Rb2Cd3SnP4 in P-3m1
functional: HSE06+D3
calculated least direct gap: 0.98 eV
calculated band gap with spin-orbit coupling: 0.95 eV
density: 4.87 g/cm³
energy above competing phases: -16 meV/atom

Sr2FeSbO6 in C2/m
functional: HSE06
calculated least direct gap: 3.52 eV

LiNO2·H2O in P21/c
functional: HSE06
calculated least direct gap: 4.81 eV

ZnInAsSe in R3m
functional: HSE06
calculated least direct gap: 0.98 eV

Cs2(OH)Cl in P21/m
functional: HSE06
calculated least direct gap: 5.44 eV
calculated band gap with spin-orbit coupling: 5.21 eV

BeGa2SiN4 in I-4
functional: HSE06
calculated least direct gap: 4.70 eV
calculated band gap with spin-orbit coupling: 4.69 eV

CdSnO3 in Pnma
functional: HSE06
calculated least direct gap: 2.61 eV
calculated band gap with spin-orbit coupling: 2.61 eV
density: 7.68 g/cm³
energy above competing phases: 28 meV/atom
experiment: optical gap = 3.0 eV (at an unstated temperature), density = 7.615 g/cm³ (perovskite type, X-ray cell volume)

ScMoO4 in P-1
functional: r²SCANh
calculated least direct gap: 1.77 eV
density: 4.99 g/cm³
energy above competing phases: 51 meV/atom

NaV3O7 in P1
functional: r²SCANh
calculated least direct gap: 1.92 eV
density: 3.46 g/cm³
energy above competing phases: 11 meV/atom

Ca3GeN3 in R-3
functional: r²SCANh
calculated least direct gap: 1.65 eV
calculated band gap with spin-orbit coupling: 1.26 eV
density: 3.47 g/cm³
energy above competing phases: -5 meV/atom

silver zinc tin sulfide in I-42m
functional: HSE06
calculated least direct gap: 1.36 eV
calculated band gap with spin-orbit coupling: 1.34 eV

SrTi(PO4)2 in C2/c
functional: HSE06
calculated least direct gap: 4.56 eV
calculated band gap with spin-orbit coupling: 4.56 eV
experiment: SrTi(PO4)2 (phase not stated): optical gap = 3.6 eV (UV absorption edge, UV-Vis absorption)